scandium orthotantalate [Cmc21] by PBE → calculated electronic band gap 3.60 eV
tantalum molybdenum sulfide (TaMoS4) [P-6m2] by r2SCAN+D3(BJ)-ATM → lowest ω_opt(Γ) (< 0 if imaginary) 23.89 cm⁻¹
B3N2P [Imm2], [100] axis strained uniaxially by -1.6% by r2SCAN → CBM effective mass 0.32 mₑ
GeSiCSn [P3m1] by RPBE → DOS within ~0.2 eV of E_F 0.059 states/eV per atom
BAlAsSb [P3m1] by PET-MAD-S 1.6 (machine-learned potential) → lowest ω_opt(Γ) (< 0 if imaginary) 79.29 cm⁻¹
intermetallic In10GaSn [C2] by PBE → DOS within ~0.4 eV of E_F 0.469 states/eV per atom
orthorhombic perovskite rubidium niobate, [001] axis strained uniaxially by +1.2% by GW (G0W0 from PBE) → calculated minimum direct band gap 4.548 eV
lithium lanthanum titanium oxide (LiLaTi2O6) [I-42m], at 1.5 GPa by PBE → average volume per atom 11.4 Å³ per atom
ordered Hf0.5Zr0.5O2 [Pc] by PBE → average volume per atom 11.8 Å³ per atom
PtZn3Se3Te [P4/mmm] by MS2 (remark: doubtful: it includes the strain energy of another functional's geometry) → ΔE_f -0.25 eV atom⁻¹
cesium tantalum niobium sulfide (Cs2TaNbS6) [Fm-3m] by PBE → average volume per atom 24.1 Å³ per atom
ordered Si2.5Ge1.5C [I-4m2], biaxially strained by +2% in the (001) plane by PET-OMAD-S (machine-learned potential) → strain-induced change in total energy 7.651 meV/atom, mean in-plane stress σ_∥ (positive = tensile) 3.641 GPa
ordered Sn0.125Si0.875C [R3m], biaxially strained by +2% in the (0001) plane by PET-OMAD-S (machine-learned potential) → average volume per atom 11.4 Å³ per atom
metallic silver by GFN1-xTB (tight binding) → average volume per atom 18.9 Å³ per atom; vs measured: volume = 16.87 Å³/atom (diffraction)
tin silicide (SnSi5) [Imm2], biaxially strained by -3% in the (001) plane by PBEsol → average volume per atom 21.3 Å³ per atom
SnGe [C2/m] by LDA → lowest ω_opt(Γ) (< 0 if imaginary) 46.74 cm⁻¹
Fe4CoPtNi2 [P4/mmm] by r2SCAN → calculated electronic band gap 0.00 eV
LaTeCl [P4/nmm], uniaxially strained by -3.6% along [110], zero transverse strain by r2SCAN → CBM effective mass 0.41 mₑ
Ba2BiTaO6 [R-3] by optB88-vdW → calculated minimum direct band gap 2.663 eV; vs measured: Ba2BiTaO6 (R-3): band gap = 3.2 eV (film, 40 nm, optical absorption)
tetragonal tungstia [P4/nmm], at 8 GPa by MACE-MPA-0 (machine-learned potential) → enthalpy difference with respect to the P4/ncc structure 21.36 meV/atom
BaNi2As2O8 [R-3] by r2SCAN → maximum spin magnetic moment on a single atom 1.690 μ_B; vs measured: ordered moment = 2 μB (for Ni, 4.2 K, neutron diffraction)
cadmium ruthenium arsenide (CdRuAs2) [R3m] by PBEsol → DOS within ~0.2 eV of E_F 0.830 states/eV per atom, average electron speed at the Fermi level 3.567 10⁵ m/s
sulfurous anhydride [P43212] by PET-OMAD-S (machine-learned potential) → elastic stiffness constant C44 3.77 GPa
InGa5As6 [P31m] by GFN1-xTB (tight binding) → average volume per atom 24.1 Å³ per atom